Cu₂GaInO₄ in P-3m1, No. 164, 1:1 superlattice / RPBE+D3 (remark: doubtful) / hole mass (harmonic mean over directions) 3.076 m_e
GeSe, atomically thin sheet, parallel bilayer, Ge-on-Ge stacking / rev-vdW-DF2 / lattice constant a 3.650 Å / mean distance to the nearest neighbour 2.552 Å / height between the outermost atoms 6.057 Å / spacing of the two layers' centres 4.618 Å
cubic BaO₃Ti in Pm-3m, No. 221 / GGA-PBEsol (remark: doubtful) / hole mass (harmonic mean over directions) 1.145 m_e
ordered Zr₀.₅Ti₀.₅Cl₄ in P2, No. 3, 1:1 superlattice / vdW-DF-cx (remark: doubtful) / electron effective mass 5.44 m_e
CN₂Ta₄ in I-4m2, No. 119 / GGA-PBEsol / volume 12 Å³/atom
BP, atomically thin sheet / r2SCAN+rVV10 / ionization potential 5.3 eV
ordered NiGe₀.₅Si₀.₅ in P2₁, No. 4 / GGA-PBE / mean distance from Ni to its 13 nearest neighbours 2.656 Å
Zr2TaNbN4 in Cm, 1 + 1 superlattice / PET-OMAD-S (machine-learned potential) / formation energy -1.6 eV/atom
tetragonal Si₂W / GGA-PBE / formation energy -0.3 eV/atom [expt.: formation enthalpy -92.9 kJ/mol (tetragonal)]
Al₂GaInP₄ in R3m, No. 160, 1:1 superlattice / GFN1-xTB (tight binding) / volume 23 Å³/atom
O₆SnSr₂Ti in Fm-3m, No. 225, 1:1 superlattice / rigid-ion Morse (force field) / volume 13 Å³/atom
NTaTi in Cmmm, No. 65 / PET-OMat-S (machine-learned potential) / volume 13 Å³/atom
MoTe₂, atomically thin sheet / HSEsol / calculated smallest direct gap 1.650 eV
Ge₄Si₂SnTi in P222₁, No. 17, 2:2 superlattice / GGA-PBE / mean distance from Ti to its 4 nearest neighbours 2.545 Å
cubic perovskite O₃SrZr / MACE-MPA-0 (machine-learned potential) / volume 15 Å³/atom [expt.: O3SrZr (Pnma): volume 13.79 Å³/atom (diffraction)]
LiNaNbO₆Ta in R3, No. 146, 1:1 superlattice / MACE-MPA-0 (machine-learned potential) / formation energy -2.7 eV/atom
hexagonal B₂Ti / PET-OMat-S (machine-learned potential) / volume 9 Å³/atom [expt.: volume 8.59 Å³/atom (diffraction)]
GaSe, atomically thin sheet, bilayer, parallel stacking, Se above a hollow site / PBEsol+D3(BJ) / ionization potential 5.4 eV
GeMoSi in I4mm, No. 107 / GGA-PBE / volume 14 Å³/atom
O₂Sn, atomically thin sheet, two monolayers stacked with a 180° twist, oxygen above tin / PBE+D3(BJ) / lattice constant a 3.218 Å / mean distance to the nearest neighbour 2.115 Å / height between the outermost atoms 6.521 Å / spacing of the two layers' centres 4.495 Å
Fe₂NbRu₂Sc₂Ta in Pma2, No. 28, 2:2 superlattice / GGA-PBE / magnetic moment 0.0 μB/atom
Ti2Mo2CN in Imm2 / r²SCAN / density of states within about 0.4 eV of the Fermi level 0.681 states/eV per atom
NiAuMg2 in P4/mmm / MACE-MPA-0 (machine-learned potential) / bulk modulus 81 GPa
GeSeSnTe in Pmc2₁, No. 26 / r²SCAN / hole mass (harmonic mean over directions) 0.310 m_e
NbS2, sheet, two layers, turned 180°, S over S / PBE+D3(BJ) / work function 6.1 eV
SSe₂Sn₄Te in Pmmm, No. 47 / GGA-PBEsol / volume 27 Å³/atom
N₂VW in Pmma, No. 51 / GGA-PBEsol / density of states within about 0.4 eV of the Fermi level 0.477 states/eV per atom
MnCrN2F2 in Cmm2, 2 + 2 superlattice / HSE / magnetic moment 0.8 μB/atom
SeTeTi, atomically thin sheet, parallel bilayer, Se-on-Se stacking / PBE+D3(BJ) / density of states within about 0.2 eV of the Fermi level 0.426 states/eV per atom / binding energy of the two layers 0.553 J/m²
MoS₂, atomically thin sheet / r²SCAN / ionization potential 6.1 eV
AsBaNi₂P in Cmme, No. 67, 2:2 superlattice / WC / density of states within about 0.4 eV of the Fermi level 0.738 states/eV per atom
S₂Sn, atomically thin sheet / HSEsol / ionization potential 7.4 eV